Computed values

r2SCAN predicts that Gd4Lu2Al9SiO23N (space group #5) has a formation energy from the elements of -3.42 eV atom⁻¹.
r2SCAN+rVV10 gives cesium barium oxide (CsBa24O24) (space group #65) a formation energy from the elements of -2.67 eV atom⁻¹.
PBEsol gives SrCa3Y2Hf8Zn3Te6 (space group #139) a formation energy from the elements of -0.87 eV atom⁻¹.
r2SCAN+rVV10 gives K2Zr3Pd9P7 (space group P-6) a formation energy from the elements of -0.84 eV atom⁻¹.
r2SCAN gives praseodymium rhodium silicide (PrRhSi) (space group #129) a formation energy from the elements of -0.99 eV atom⁻¹.
r2SCAN+U predicts that calcium lead vanadium oxide (CaPbV2O8) (space group #12) has a formation energy from the elements of -2.28 eV atom⁻¹.
r2SCAN gives Ca3Au (space group Pnma) a formation energy from the elements of -0.50 eV atom⁻¹.
HSE06 predicts that Ra2Sr2Ta3NbO14 (space group #25) has a formation energy from the elements of -3.08 eV atom⁻¹.
r2SCAN+rVV10 predicts that Cd3Te2Se (space group #9) has a formation energy from the elements of -0.58 eV atom⁻¹.
r2SCAN+rVV10 predicts that CaBe2(NH3)2F6 (space group #147) has a formation energy from the elements of -2.21 eV atom⁻¹.
r2SCAN predicts that the Pr-Au-Ga compound PrAu2Ga2 (space group #129) has a formation energy from the elements of -0.73 eV atom⁻¹.
r2SCAN+rVV10 predicts that β-HfNBr has a formation energy from the elements of -1.96 eV atom⁻¹.
Experimentally, InN (wurtzite, P63mc) has a formation enthalpy of -21 kJ/mol (298 K). r2SCAN+rVV10 predicts that indium nitride (InN) (space group #160) has a formation energy from the elements of -0.14 eV atom⁻¹.
r2SCAN gives lanthanum thorium niobium oxide (LaTh2NbO8) (space group #121) a formation energy from the elements of -3.73 eV atom⁻¹.
r2SCAN predicts that VCoNi2 (space group Cmcm) has a formation energy from the elements of -0.16 eV atom⁻¹.
r2SCAN+rVV10 predicts that tin silicide (SnSi9) (space group #119) has a formation energy from the elements of 0.06 eV atom⁻¹.
r2SCAN+U+rVV10 gives copper tantalum oxide (CuTaO3) (space group #12) a formation energy from the elements of -2.31 eV atom⁻¹.
Measurements on CaSiO3 (P-1) find a formation enthalpy of -1635 kJ/mol (triclinic). r2SCAN gives wollastonite (CaSiO3) (space group #2) a formation energy from the elements of -3.28 eV atom⁻¹.
r2SCAN gives rhodium aluminum germanide (Rh2AlGe2) (space group #164) a formation energy from the elements of -0.56 eV atom⁻¹.
r2SCAN gives NaMg6Hf11Cd3ZnB30 (space group #157) a formation energy from the elements of -0.67 eV atom⁻¹.
r2SCAN predicts that lutetium silicide (LuSi) (space group #62) has a formation energy from the elements of -0.85 eV atom⁻¹.
r2SCAN predicts that cesium strontium dysprosium selenide (CsSrDySe3) (space group #14) has a formation energy from the elements of -2.10 eV atom⁻¹.
When As2Se3 (phase not stated) is measured, the formation enthalpy is -103 kJ/mol (single crystal, 298.15 K, uncertainty 21 kJ/mol, direct synthesis calorimetry). r2SCAN+rVV10 predicts that As2Se3 (space group #12) has a formation energy from the elements of -0.12 eV atom⁻¹.
r2SCAN+rVV10 predicts that FeW4(N3)23NF (space group #1) has a formation energy from the elements of 0.49 eV atom⁻¹.
r2SCAN gives lanthanum palladium hydride (LaPdH3) (space group #221) a formation energy from the elements of -0.57 eV atom⁻¹.
r2SCAN predicts that the Ti-Al-Bi compound Ti4Al2Bi (space group #123) has a formation energy from the elements of -0.34 eV atom⁻¹.
Measurements on P4O6 (P21/m) find a formation enthalpy of -1600 kJ/mol (bomb combustion calorimetry). r2SCAN+rVV10 gives P2O3 (space group #4) a formation energy from the elements of -1.76 eV atom⁻¹.
r2SCAN gives the Sc-Ni-In compound Sc2Ni2In (space group #127) a formation energy from the elements of -0.53 eV atom⁻¹.
r2SCAN predicts that Hf5NbC5 (space group C2/m) has a formation energy from the elements of -0.92 eV atom⁻¹.
Experimentally, ErPt (Pnma) has a formation enthalpy of -237 kJ/mol (powder, direct synthesis calorimetry). r2SCAN gives the Er-Pt compound ErPt (space group #63) a formation energy from the elements of -1.43 eV atom⁻¹.
r2SCAN gives Zr3Sn2C2 (space group P-3m1) a formation energy from the elements of -0.77 eV atom⁻¹.
PBEsol gives KCo2Al9 (space group P6/mmm) a formation energy from the elements of -0.30 eV atom⁻¹.